| formula | symmetry | lab value | theory | volume [Å³ per atom] |
|---|---|---|---|---|
| Ba6RhAgAu2 | No. 146 | - | r²SCAN | 43 |
| LaClF2 | No. 63 | - | r²SCAN | 19 |
| Ag12Au3Ga | No. 123 | - | r²SCAN | 17 |
| RhCuGa6 | No. 65 | - | r²SCAN | 17 |
| Ba2SrI6 | No. 189 | - | r²SCAN+rVV10 | 40 |
| Au4GeP10 | No. 160 | - | r²SCAN | 19 |
| NASICON-type RbZr2(AsO4)3 | - | - | r²SCAN | 17 |
| CoRuRh2 | No. 47 | - | r²SCAN | 13 |
| Cr3GeC2 | No. 194 | - | r²SCAN | 11 |
| MgBe13 | No. 226 | - | r²SCAN | 9 |
| PbIrF7 | No. 2 | - | r²SCAN+rVV10 | 13 |
| La2PaN4 | No. 55 | - | r²SCAN | 17 |
| PuBrCl | No. 156 | - | r²SCAN+rVV10 | 28 |
| Sr3Pd2Zn3 | No. 63 | - | r²SCAN | 25 |
| C32H34N4O2 | P-1 | - | r²SCAN+rVV10 | 9 |
| Sc3Pd12Cu | No. 123 | - | r²SCAN | 15 |
| NbNi9Cu2 | P4/mmm | - | r²SCAN | 11 |
| Na8CeO6 | No. 148 | - | r²SCAN | 14 |
| Mg4B2S6O25 | No. 147 | - | r²SCAN | 11 |
| Sc2HfCu | No. 123 | - | r²SCAN | 20 |
| IrPS | Pca21 | - | r²SCAN | 15 |
| L12 Mg3In | No. 221 | - | r²SCAN | 22 |
| Li4Ho3SbSe8 | No. 166 | - | r²SCAN | 23 |
| YVO3 | No. 185 | YVO3 (Pnma): volume 11.14 Å³/atom (diffraction) | r²SCAN+U | 13 |
| RbPbAsO4 | No. 11 | - | r²SCAN | 19 |
| AgAu5Si | No. 123 | - | r²SCAN | 18 |
| Au7As | No. 225 | - | r²SCAN | 18 |
| BiAlOsO6 | No. 149 | - | r²SCAN | 12 |
| W2MnFe5B2 | No. 127 | - | r²SCAN | 11 |
| Sc2TiAl | P4/mmm | - | r²SCAN | 20 |
| La4PtSn | No. 11 | - | r²SCAN | 33 |
| LiAgPuBr6 | No. 163 | - | r²SCAN+U | 29 |